formula, symmetry, system, functional, remark, result, experiment
tetragonal Ge₄Nb₃TiZr₄, I4̄2m, -, HSE06 hybrid DFT, -, calculated band gap 0.0 eV, -
orthorhombic Mg₅O₆Zn, Amm2, -, HSE06 hybrid DFT, -, calculated smallest direct gap 4.693 eV, -
orthorhombic OSrTeZn, Cmc2₁, -, DFT (PBEsol), -, volume 23 Å³ per atom, -
W2Se2STe, Cm, -, r2SCAN+rVV10, -, highest zone-centre vibration of the computed cell 404.2 cm⁻¹; energy of mixing from W2S3Te and W2Se3Te in the Imm2 structure 8.111 meV/atom, -
rhombohedral Au₃KNa₂PSb, R3m, -, PET-OMat-S+D3(BJ) (machine-learned potential), -, energy of formation -0.4 eV per atom, -
tetragonal CdCu₂GeSe₄, I4̄2m, at the lattice parameters of Cu₂CdSnSe₄, HSE06 hybrid DFT, -, calculated smallest direct gap 0.700 eV, "unstrained CdCu2GeSe4 (α, stannite type, I-42m): band gap = 1.29 eV"
hexagonal LaPtSb, P6₃/mmc, -, DFT (PBEsol), -, calculated band gap 0.0 eV, -
tetragonal ordered BaHf₀.₇₅Zr₀.₂₅O₃, P4/mmm, -, M06-2X, -, calculated smallest direct gap 8.429 eV, -
orthorhombic Ga₂S₂Se, Imm2, -, PET-OMAD-S (machine-learned potential), -, shear modulus (Hill average) 24.57 GPa; Young's modulus (Hill average) 58.75 GPa; Poisson's ratio (Hill average) 0.196; longitudinal speed of sound in a polycrystal 3.922 km/s; transverse speed of sound in a polycrystal 2.412 km/s; elastic Debye temperature 281.9 K, -
monoclinic AlBGaInP₄, Pm, uniaxial [001] strain of -1.2%, MACE-MPA-0 (machine-learned potential), -, "energy relative to the unstrained cell 1.027 meV/atom; uniaxial stress, positive in tension -1.385 GPa", -
trigonal CSn, P3m1, +0.8% biaxial strain parallel to (0001), r2SCAN meta-GGA, -, "energy relative to the unstrained cell 2.141 meV/atom; mean in-plane stress, positive in tension 2.629 GPa", -
wurtzite CdSe, P6₃mc, -, DFT (PBEsol), -, shear modulus (Hill average) 14.79 GPa; Young's modulus (Hill average) 40.54 GPa; elastic constant C11 72.95 GPa; elastic constant C12 44.48 GPa; elastic constant C13 38.00 GPa, "shear modulus = 15.3 GPa, Young's modulus = 42 GPa, C11 = 70.46 GPa (hexagonal, single crystal, 298 K), C12 = 46.09 GPa (single crystal, 300 K), C13 = 39.4 GPa"
CaMgAsCl, R-3m, -, B3LYP, -, calculated smallest direct gap 3.794 eV, -
monoclinic BrCaO, C2/m, -, HSE06+D3(BJ), -, highest zone-centre vibration of the computed cell 952.0 cm⁻¹, -
monoclinic ordered Hg₀.₂₅Zn₀.₅Cd₀.₂₅Te, Pm, -, PET-OMAD-S (machine-learned potential), -, energy of formation -0.3 eV per atom, -
rhombohedral GeHf₅N₈, R3̄m, -, mBEEF, -, mean electron mass 0.30 electron masses, -
orthorhombic Al₉Nb₂Ti, Fmmm, -, DFT (PBEsol), -, resistivity at 300 K 24 μΩ cm, -
tetragonal Ag₂CuMo₂, I4mm, -, v2-sregTM, -, density of states within about 0.2 eV of the Fermi level 0.689 states/eV per atom, -
orthorhombic ordered AlP₀.₅As₀.₂₅Sb₀.₂₅, Pmm2, -, PET-MAD-S 1.6+D3(BJ) (machine-learned potential), -, energy of formation -0.5 eV per atom, -
trigonal O₆SbTeTl, P312, -1% biaxial strain parallel to (0001), r2SCAN meta-GGA, without LO-TO splitting, top optical phonon 689 cm⁻¹, -
trigonal Cd₄Hg₂SeTe₅, P3m1, -, r2SCAN meta-GGA, -, volume 34 Å³ per atom, -
rhombohedral LiNO₃, R3̄c, -, DD-RSH-CAM, -, calculated smallest direct gap 9.294 eV, -
monoclinic I₂Se₂Ti, C2/m, -, rVV10, -, energy of formation -0.9 eV per atom, -
cubic HfMgZn₂, Fm3̄m, -, DFT-LDA, -, volume 16 Å³ per atom, -